formula & space group & functional & r2SCAN+SOC band gap [eV] & experiment \\
\hline
C₉H₁₆O₅ & P2₁, #4 & r²SCAN + SOC & 6.08 & - \\
SrCa₂HgF₈ & Pmmm, #47 & r²SCAN + SOC & 3.69 & - \\
C₁₆H₁₂N₆O₆ & P2₁/c, #14 & r²SCAN + SOC & 1.55 & - \\
LaAgSnTe3 & P21/m & r²SCAN + SOC & 0.94 & - \\
RbY(SeO₃)₂ & Pnma, #62 & r²SCAN + SOC & 4.76 & - \\
Y₃O₄Br & Cmcm, #63 & r²SCAN + SOC & 4.97 & - \\
Mg₂Al₂Te₂S₃ & P3̄m1, #164 & r²SCAN + SOC & 2.38 & - \\
Cs₆HgCl₈ & R3̄, #148 & r²SCAN + SOC & 3.54 & - \\
Ba₃Ca₃Mo₂N₈ & P2₁2₁2₁, #19 & r²SCAN + SOC & 2.63 & - \\
C₂H₂CdIN₃S & Pbcn, #60 & r²SCAN + SOC & 3.70 & - \\
Cs₃ZnI₅ & Pnma, #62 & r²SCAN + SOC & 3.49 & optical gap = 4.33 eV (zero-dimensional halide with isolated ZnI4 tetrahedra, diffuse reflectance) \\
Cs4InAsCl12 & P4/mmm & r²SCAN + SOC & 0.72 & - \\
CaTaO₂N & I4/mcm, #140 & r²SCAN + SOC & 1.52 & CaTaO2N (orthorhombic perovskite, Pnma): band gap = 2.4 eV (powder, diffuse reflectance) \\
Sr₂InSe₄ & P1̄, #2 & r²SCAN + SOC & 1.20 & - \\
CsRb2K3F6 & C2/m & r²SCAN + SOC & 6.42 & - \\
CsNaHfBr₆ & P3̄1c, #163 & r²SCAN + SOC & 3.79 & - \\